First-principles data

compound; space group; case; functional; cell volume per atom [A^3/atom]; measured
CaZn2Ga2; #69; -; HSE06; 19.3; -
Zn2Ge2PAs3; #5; -; PBEsol; 21.6; -
Si4C3Ge; #25; +2% biaxial strain in the (001) plane; LDA; 12.2; -
WNi2; #71; -; PBEsol; 12.0; -
Zr2TaRh; P4/mmm; -; r2SCAN; 18.9; -
Ag2Ga2GeO6; #12; at 6 GPa; r2SCAN; 11.9; -
SnSe2 (stannic selenide); #205; -; r2SCAN+rVV10; 29.1; SnSe2 (P-3m1): volume 25.64 Å³/atom (diffraction)
K2Li2HfSe4; #12; -; PET-OMat-S (machine-learned potential); 24.7; -
Sc2IrAg; P4/mmm; -; PBEsol; 17.8; -
Sc3Zn2Ga; #164; -1.6% biaxial strain in the (0001) plane; HSEsol+SOC; 17.7; -
CsIn2; #74; -; r2SCAN+D3(BJ)-ATM; 35.8; -
Ti2TaW3; #65; -; TM; 16.1; -
Ag2HgSiTeSe3; #31; -; PBEsol; 26.2; -
GeS2; P21/c; -; PET-OMAD-S+D3(BJ) (machine-learned potential); 21.7; GeS2 (I-42d): volume 22.88 Å³/atom (diffraction)
Ca3PbS4; #123; -; PBEsol; 23.3; -
MgLaPd2; #166; -; r2SCAN; 21.8; -
Hf2TiSSe5; #156; -; rVV10; 24.2; -
C6N6O3; #176; -; rVV10; 12.8; -
MgHg5Se4Te2; P3m1; -; optPBE-vdW; 32.6; -
LiVCoAl; #216; -2.4% biaxial strain in the (001) plane; PET-OMat-S (machine-learned potential); 11.7; -
SrCoSi; #129; -; TPSS; 22.5; -
Zn5S2SeTe2; #160; -; PET-OMat-S (machine-learned potential); 24.5; -
Ga4AlAs2Sb3; #8; -; PBEsol; 26.1; -
Na2LaScSeS3; Pm; -; r2SCAN; 23.6; -
Rb2AgIrCl6; #87; -; LDA; 23.1; -
InAl3PSb3; #160; -; r2SCAN; 28.3; -
BeZnGe2As4; I-4; -; PBEsol; 20.9; -
V2GaC MAX phase; -; -; HSE06; 11.6; -
Mo3S5Te; P3m1; -; rVV10; 19.6; -
Hf2TaSn; Cmcm; -; r2SCAN+SOC; 20.4; -
GdOBr (gadolinium oxide bromide); #129; -; HSE06; 22.4; -
Na2Li2HfO4; C2/m; -; r2SCAN; 11.8; -